Relaxed structures from a DFT study of interstitial Cl in GaN (P63mc)

They can include metastable forms, forms that only their symmetry keeps from distorting, and reference structures, such as a clean host or a free molecule. Many lattices were held, and may come from another functional.

A supercell with the defect (1 Cl, 36 Ga and 36 N atoms, charge +1), relaxed in r2SCAN:
73
Lattice="9.567 0 0 4.7835 8.2853 0 0 0 10.3854" pbc="T T T"
Ga 4.795 4.61 0.006
Ga 9.56 7.362 0.001
Cl 9.075 1.557 1.092
N 3.163 1.835 1.946
N 11.144 4.583 1.946
N 6.346 1.81 1.982
N 4.783 4.602 1.952
N 7.986 4.571 1.958
N 6.358 7.391 1.958
N 9.543 7.35 1.951
N 12.714 7.351 1.982
Ga 4.745 0.904 2.58
Ga 3.186 3.68 2.58
Ga 6.368 3.667 2.588
Ga 4.766 6.442 2.587
Ga 7.951 6.431 2.571
Ga 11.128 6.418 2.581
N 9.636 1.88 2.65
Ga 1.708 0.867 2.755
Ga 9.578 3.807 2.755
Ga 7.749 0.791 2.852
N 4.777 0.908 4.533
N 3.198 3.688 4.532
N 6.372 3.683 4.538
N 4.781 6.439 4.538
N 7.972 6.444 4.524
N 11.147 6.446 4.533
N 1.637 0.9 4.692
N 7.924 0.893 4.741
N 9.57 3.73 4.692
Ga 9.573 1.845 5.197
Ga 3.235 1.867 5.198
Ga 6.312 1.871 5.218
Ga 4.786 4.605 5.192
Ga 7.93 4.63 5.196
Ga 11.206 4.63 5.199
Ga 6.38 7.316 5.196
Ga 12.748 7.294 5.217
Ga 9.558 7.36 5.192
N 3.249 1.872 7.126
N 6.328 1.869 7.139
N 7.919 4.631 7.128
N 11.22 4.638 7.127
N 6.376 7.304 7.128
N 12.756 7.306 7.138
N 9.583 1.85 7.233
N 4.788 4.604 7.151
N 9.561 7.361 7.154
Ga 1.729 0.847 7.627
Ga 7.875 0.863 7.616
Ga 9.571 3.835 7.627
Ga 4.786 0.914 7.815
Ga 3.206 3.691 7.804
Ga 6.366 3.687 7.812
Ga 4.783 6.43 7.812
Ga 7.969 6.441 7.816
Ga 11.158 6.449 7.815
Ga 9.648 1.891 9.39
N 7.91 0.885 9.547
N 1.697 0.888 9.577
N 9.589 3.79 9.577
N 4.789 0.92 9.761
N 3.198 3.688 9.754
N 6.39 3.676 9.765
N 7.964 6.44 9.764
N 4.783 6.459 9.765
N 11.163 6.45 9.761
Ga 3.186 1.843 10.368
Ga 6.392 1.827 10.374
Ga 7.998 4.585 10.375
Ga 11.161 4.602 10.368
Ga 6.374 7.398 10.374
Ga 12.75 7.386 10.375

A supercell with the defect (1 Cl, 96 Ga and 96 N atoms, charge +1), relaxed in r2SCAN:
193
Lattice="12.756 0 0 6.378 11.047 0 0 0 15.5782" pbc="T T T"
Ga 7.983 4.602 0.002
Ga 6.382 7.374 0.002
Ga 9.566 7.364 -0.001
Ga 14.343 10.122 0.002
Cl 12.26 1.556 1.096
N 3.188 1.839 1.946
N 14.348 4.603 1.946
N 6.361 1.845 1.952
N 9.525 1.812 1.98
N 4.781 4.601 1.955
N 7.982 4.596 1.958
N 11.181 4.575 1.958
N 15.94 7.348 1.952
N 6.377 7.376 1.958
N 9.561 7.361 1.954
N 12.748 7.353 1.955
N 11.147 10.125 1.955
N 14.332 10.115 1.961
N 17.494 10.104 1.98
N 7.958 10.157 1.958
Ga 4.785 0.919 2.594
Ga 7.919 0.91 2.606
N 12.849 1.895 2.636
Ga 3.187 3.681 2.601
Ga 6.378 3.684 2.594
Ga 9.569 3.666 2.611
Ga 4.785 6.443 2.594
Ga 7.967 6.441 2.593
Ga 11.15 6.438 2.593
Ga 14.35 6.446 2.594
Ga 6.365 9.216 2.611
Ga 9.556 9.198 2.593
Ga 12.737 9.195 2.594
Ga 15.909 9.165 2.606
Ga 10.922 0.782 2.844
Ga 1.727 0.872 2.757
Ga 12.781 3.821 2.757
N 6.377 3.681 4.547
N 4.782 6.445 4.547
N 7.969 6.442 4.547
N 9.559 9.202 4.55
N 12.747 9.201 4.548
N 4.781 0.921 4.551
N 7.96 0.916 4.563
N 3.185 3.68 4.562
N 9.569 3.675 4.57
N 11.154 6.44 4.55
N 14.349 6.442 4.551
N 6.372 9.211 4.57
N 15.934 9.198 4.563
N 1.637 0.899 4.681
N 11.106 0.889 4.72
N 12.758 3.73 4.681
Ga 6.369 1.843 5.194
Ga 12.756 1.841 5.216
Ga 3.217 1.851 5.246
Ga 4.788 4.606 5.187
Ga 7.966 4.606 5.19
Ga 11.14 4.62 5.244
Ga 14.373 4.623 5.246
Ga 6.377 7.358 5.19
Ga 9.563 7.362 5.188
Ga 12.751 7.362 5.188
Ga 15.942 7.357 5.194
Ga 7.976 10.1 5.244
Ga 11.156 10.124 5.188
Ga 14.337 10.119 5.198
Ga 9.517 1.854 5.266
Ga 17.526 10.077 5.266
N 6.374 1.843 7.146
N 4.789 4.606 7.141
N 7.965 4.606 7.143
N 6.377 7.356 7.143
N 9.562 7.362 7.142
N 12.753 7.364 7.142
N 15.945 7.36 7.146
N 11.16 10.124 7.142
N 14.343 10.122 7.149
N 3.199 1.846 7.188
N 9.55 1.844 7.202
N 12.753 1.839 7.179
N 11.151 4.608 7.187
N 14.359 4.609 7.188
N 7.971 10.114 7.187
N 17.534 10.11 7.202
Ga 1.595 0.919 7.797
Ga 4.794 0.912 7.791
Ga 7.952 0.91 7.796
Ga 11.158 0.919 7.803
Ga 3.206 3.692 7.793
Ga 6.377 3.683 7.788
Ga 9.549 3.694 7.798
Ga 12.755 3.684 7.797
Ga 4.784 6.443 7.788
Ga 7.971 6.443 7.788
Ga 11.158 6.457 7.789
Ga 14.348 6.457 7.79
Ga 6.379 9.184 7.799
Ga 9.577 9.196 7.79
Ga 12.75 9.202 7.788
Ga 15.926 9.193 7.796
N 4.801 0.912 9.738
N 7.96 0.912 9.742
N 3.209 3.694 9.735
N 6.382 3.683 9.744
N 9.554 3.694 9.739
N 4.786 6.447 9.745
N 7.975 6.446 9.745
N 11.163 6.461 9.738
N 14.351 6.464 9.738
N 6.381 9.189 9.739
N 9.582 9.199 9.738
N 12.756 9.206 9.744
N 15.931 9.2 9.742
N 1.602 0.921 9.767
N 11.165 0.923 9.773
N 12.759 3.689 9.767
Ga 3.222 1.855 10.339
Ga 9.541 1.854 10.342
Ga 11.14 4.623 10.344
Ga 14.379 4.625 10.339
Ga 7.979 10.098 10.344
Ga 17.538 10.097 10.342
Ga 6.38 1.844 10.386
Ga 12.765 1.847 10.375
Ga 4.796 4.611 10.387
Ga 7.967 4.61 10.391
Ga 6.381 7.357 10.391
Ga 9.567 7.365 10.386
Ga 12.756 7.371 10.386
Ga 15.949 7.366 10.386
Ga 11.166 10.124 10.386
Ga 14.345 10.124 10.387
N 6.385 1.848 12.34
N 3.251 1.867 12.284
N 9.522 1.863 12.286
N 4.796 4.61 12.342
N 7.972 4.607 12.346
N 11.119 4.637 12.29
N 14.404 4.643 12.283
N 6.381 7.362 12.347
N 9.564 7.363 12.342
N 12.756 7.364 12.343
N 15.954 7.367 12.34
N 7.981 10.072 12.29
N 11.161 10.127 12.343
N 14.35 10.126 12.344
N 17.536 10.076 12.286
N 12.775 1.852 12.409
Ga 1.739 0.846 12.817
Ga 11.058 0.861 12.802
Ga 12.764 3.844 12.817
Ga 4.809 0.921 12.979
Ga 7.961 0.919 12.98
Ga 3.206 3.692 12.966
Ga 6.383 3.686 12.986
Ga 9.562 3.684 12.974
Ga 4.789 6.446 12.986
Ga 7.972 6.444 12.987
Ga 11.153 6.46 12.984
Ga 14.364 6.466 12.979
Ga 6.377 9.201 12.974
Ga 9.577 9.19 12.985
Ga 12.755 9.205 12.985
Ga 15.938 9.196 12.98
Ga 12.831 1.885 14.584
N 11.091 0.88 14.732
N 1.696 0.888 14.767
N 12.779 3.787 14.766
N 4.792 0.923 14.934
N 7.969 0.917 14.938
N 3.193 3.685 14.926
N 6.385 3.685 14.941
N 9.582 3.67 14.938
N 4.789 6.45 14.941
N 7.973 6.444 14.943
N 11.158 6.436 14.941
N 14.356 6.451 14.934
N 6.374 9.225 14.938
N 9.558 9.207 14.941
N 12.75 9.203 14.94
N 15.94 9.205 14.938
Ga 3.194 1.843 15.558
Ga 6.379 1.844 15.576
Ga 9.57 1.825 15.562
Ga 4.79 4.607 15.577
Ga 11.184 4.583 15.565
Ga 14.355 4.606 15.558
Ga 12.754 7.36 15.575
Ga 15.948 7.365 15.576
Ga 11.157 10.128 15.575
Ga 17.527 10.137 15.562
Ga 7.967 10.156 15.565

A supercell with the defect (1 Cl, 36 Ga and 36 N atoms, charge +1), relaxed in HSE06 with r2SCAN's correction to the forces for the k-mesh:
73
Lattice="9.5511 0 0 4.7755 8.2715 0 0 0 10.3603" pbc="T T T"
Ga 4.786 4.602 0.005
Ga 9.545 7.35 0
Cl 9.053 1.551 1.099
N 3.16 1.832 1.942
N 4.776 4.594 1.949
N 11.127 4.577 1.943
N 9.528 7.338 1.948
N 6.334 1.807 1.978
N 7.974 4.564 1.955
N 12.692 7.337 1.978
N 6.348 7.38 1.955
Ga 4.736 0.903 2.573
N 9.626 1.881 2.623
Ga 3.182 3.675 2.574
Ga 6.359 3.662 2.581
Ga 4.76 6.432 2.581
Ga 7.938 6.421 2.565
Ga 11.11 6.406 2.574
Ga 1.706 0.868 2.746
Ga 9.564 3.801 2.746
Ga 7.723 0.782 2.846
N 4.77 0.908 4.523
N 3.192 3.682 4.523
N 6.362 3.677 4.529
N 4.773 6.429 4.529
N 7.958 6.433 4.515
N 11.13 6.435 4.523
N 1.633 0.9 4.679
N 7.911 0.892 4.724
N 9.555 3.723 4.679
Ga 9.556 1.842 5.18
Ga 3.228 1.864 5.186
Ga 6.302 1.868 5.205
Ga 4.778 4.598 5.178
Ga 7.919 4.622 5.183
Ga 11.186 4.622 5.187
Ga 6.37 7.305 5.183
Ga 9.542 7.348 5.178
Ga 12.728 7.282 5.205
N 3.241 1.868 7.111
N 6.318 1.865 7.121
N 4.779 4.597 7.135
N 7.908 4.622 7.112
N 11.198 4.629 7.111
N 6.366 7.294 7.112
N 9.545 7.348 7.138
N 12.734 7.295 7.121
N 9.566 1.846 7.216
Ga 1.725 0.846 7.61
Ga 7.86 0.861 7.603
Ga 9.554 3.828 7.61
Ga 4.778 0.912 7.794
Ga 3.2 3.685 7.783
Ga 6.356 3.681 7.791
Ga 4.775 6.42 7.791
Ga 7.956 6.431 7.796
Ga 11.139 6.438 7.794
Ga 9.632 1.886 9.371
N 7.901 0.886 9.528
N 1.691 0.889 9.557
N 9.574 3.779 9.557
N 4.781 0.918 9.737
N 3.193 3.682 9.73
N 6.379 3.67 9.741
N 4.775 6.448 9.741
N 7.951 6.43 9.741
N 11.144 6.44 9.737
Ga 3.182 1.84 10.341
Ga 6.382 1.824 10.347
Ga 7.985 4.577 10.348
Ga 11.143 4.594 10.341
Ga 6.363 7.385 10.348
Ga 12.729 7.373 10.347

A supercell with the defect (1 Cl, 36 Ga and 36 N atoms, charge +1), relaxed in PBEsol with r2SCAN's correction to the forces for the k-mesh:
73
Lattice="9.5416 0 0 4.7708 8.2633 0 0 0 10.3637" pbc="T T T"
Ga 4.782 4.598 0.008
Ga 9.535 7.342 0.002
Cl 9.03 1.542 1.074
N 3.154 1.83 1.941
N 4.77 4.589 1.949
N 11.114 4.57 1.942
N 9.517 7.33 1.947
N 6.329 1.804 1.978
N 7.964 4.558 1.953
N 12.68 7.332 1.978
N 6.339 7.371 1.953
Ga 4.731 0.901 2.576
N 9.6 1.87 2.635
Ga 3.178 3.67 2.575
Ga 6.351 3.656 2.583
Ga 4.753 6.425 2.582
Ga 7.929 6.414 2.566
Ga 11.098 6.4 2.576
Ga 1.697 0.866 2.745
Ga 9.551 3.792 2.745
Ga 7.727 0.788 2.857
N 4.765 0.906 4.523
N 3.19 3.679 4.522
N 6.355 3.673 4.528
N 4.768 6.422 4.528
N 7.951 6.428 4.514
N 11.118 6.43 4.523
N 1.632 0.899 4.68
N 7.902 0.891 4.741
N 9.545 3.72 4.68
Ga 9.549 1.842 5.183
Ga 3.226 1.863 5.187
Ga 6.294 1.867 5.209
Ga 4.774 4.593 5.182
Ga 7.909 4.619 5.184
Ga 11.177 4.619 5.187
Ga 6.363 7.297 5.184
Ga 9.532 7.341 5.182
Ga 12.715 7.272 5.209
N 3.242 1.868 7.11
N 6.311 1.865 7.126
N 4.775 4.592 7.137
N 7.896 4.619 7.112
N 11.192 4.627 7.111
N 6.359 7.282 7.112
N 9.536 7.341 7.139
N 12.723 7.286 7.126
N 9.561 1.847 7.214
Ga 1.728 0.842 7.608
Ga 7.857 0.863 7.599
Ga 9.545 3.829 7.608
Ga 4.775 0.911 7.801
Ga 3.197 3.681 7.789
Ga 6.349 3.677 7.798
Ga 4.77 6.413 7.798
Ga 7.948 6.425 7.802
Ga 11.128 6.433 7.801
Ga 9.636 1.892 9.367
N 7.892 0.884 9.53
N 1.699 0.883 9.556
N 9.565 3.786 9.556
N 4.778 0.917 9.742
N 3.191 3.679 9.734
N 6.374 3.666 9.745
N 4.771 6.441 9.745
N 7.942 6.423 9.744
N 11.134 6.435 9.742
Ga 3.181 1.838 10.348
Ga 11.133 4.591 10.348
Ga 6.376 1.823 10.355
Ga 7.977 4.572 10.354
Ga 6.356 7.379 10.354
Ga 12.717 7.366 10.355
